Computed values

Within DFT (PBEsol), PtRuF6 [P312] (on the lattice of NiRuF6) is found to have a maximum local spin moment of 0.121 μ_B. Sr2LaRuO6 [P-1] was studied in DFT (PBEsol) (remark: doubtful: differences from other cells or methods may come from unequal k-meshes, smearings or other settings), where its maximum local spin moment equals 1.511 μ_B. Within HSE06+D3(BJ), Se5 V2 [No. 11] is found to have a maximum local spin moment of 1.650 μ_B. Mg1 O5 V2 [No. 63] (under +3.38% shear between [001] and [100]) was studied in HSE06 hybrid DFT, where its maximum local spin moment equals 1.029 μ_B. Cl1 Co1 F1 [No. 11] (spiral order, spins rotating in 90° steps) was studied in HSE06 hybrid DFT, where its maximum local spin moment equals 2.698 μ_B and its ΔE with respect to the parallel-spin start equals -2.412 meV per Co atom. Measurements on CrB2 (hexagonal C32 (AlB2-type), P6/mmm) find an ordered moment of 0.5 μB (single crystal, for Cr, neutron scattering). CrB2 [Cmmm] (spins up-down-up-down) was studied in DFT (PBEsol), where its maximum local spin moment equals 1.152 μ_B, its ΔE relative to the FM-initialised state equals -26.02 meV per Cr atom and its density of states within about 0.4 eV of the Fermi energy equals 0.598 states/eV per atom. α-O [C2/m] (at 3 GPa) was studied in DFT-LDA, where its maximum local spin moment equals 1.000 μ_B. In experiments on Mn1 O1 (rock-salt, Fm-3m), the ordered moment is 4.7 μB (for Mn). Mn1 O1 [No. 8] was studied in SCAN, where its maximum local spin moment equals 4.342 μ_B. I6 K2 Ru1 [No. 225] was studied in DFT-LDA, where its maximum local spin moment equals 1.248 μ_B. Within DFT-LDA, V2OH2F2 [C2/c] is found to have a maximum local spin moment of 1.834 μ_B. Within HSEsol, Cl1 Cs2 F5 Na1 V1 [No. 107] (ferromagnetic (110) sheets with alternating magnetization) is found to have a maximum local spin moment of 1.863 μ_B. Within DFT (PBEsol), In4 Ti7 [No. 166] (+1% uniaxial deformation along [0001]) (remark: doubtful) is found to have a maximum local spin moment of 0.337 μ_B. Cs1 K2 Mn1 S4 [No. 121] was studied in TASK, where its maximum local spin moment equals 2.405 μ_B. S1 Te7 V2 W2 [No. 156] (biaxially strained by -1% in the (0001) plane) was studied in HSE06 hybrid DFT, where its maximum local spin moment equals 1.395 μ_B. Within r2SCAN meta-GGA, Br6 Mo1 V1 [No. 148] is found to have a maximum local spin moment of 2.434 μ_B. C4H12Br4FeAs [F-43m] (+3% shear strain between [001] and [110]) was studied in revPBE0, where its maximum local spin moment equals 3.959 μ_B. In experiments on As1 Fe1 O4 (P21/c) at ambient pressure, the ordered moment is 4.01 μB (for Fe, 4.2 K, time-of-flight neutron powder diffraction). Within DFT (PBEsol), As1 Fe1 O4 [No. 88] (at 6 GPa) is found to have a maximum local spin moment of 3.930 μ_B. Within r2SCAN+rVV10, Cr1 F6 Tl1 [No. 148] is found to have a maximum local spin moment of 2.527 μ_B and an orbital moment m_orb of the most strongly magnetic element of -0.028 μ_B. Co2 Pt1 Sc1 [No. 123] (↑↓↑↓ spin order) was studied in HSE06 hybrid DFT, where its maximum local spin moment equals 1.770 μ_B. Within DFT (PBEsol), Ag2 Mn1 O6 Se1 [No. 146] (spiral order, spins rotating in 120° steps) is found to have a maximum local spin moment of 2.586 μ_B and an energy relative to the ferromagnetically initialized state of 1.751 meV per Mn atom. F6 Mg1 Mn1 [No. 225] (parallel magnetic moments) was studied in DFT (PBEsol), where its maximum local spin moment equals 2.314 μ_B. Ca2 O4 V1 [No. 122] (ferromagnetic (001) sheets with alternating magnetization) was studied in DFT (PBEsol), where its maximum local spin moment equals 0.824 μ_B, its median photon energy of the optical transitions equals 6.375 eV and its ΔE with respect to the FM-initialized state equals 1.77 meV per V atom. Within PBEsol+U, O8 U3 [No. 65] (biaxially strained by +2.25% in the (010) plane) is found to have a maximum local spin moment of 1.054 μ_B. Within r2SCAN meta-GGA, Ir2 Mn1 Ta1 [No. 123] (moments aligned ↑↑↓) is found to have a maximum local spin moment of 3.455 μ_B.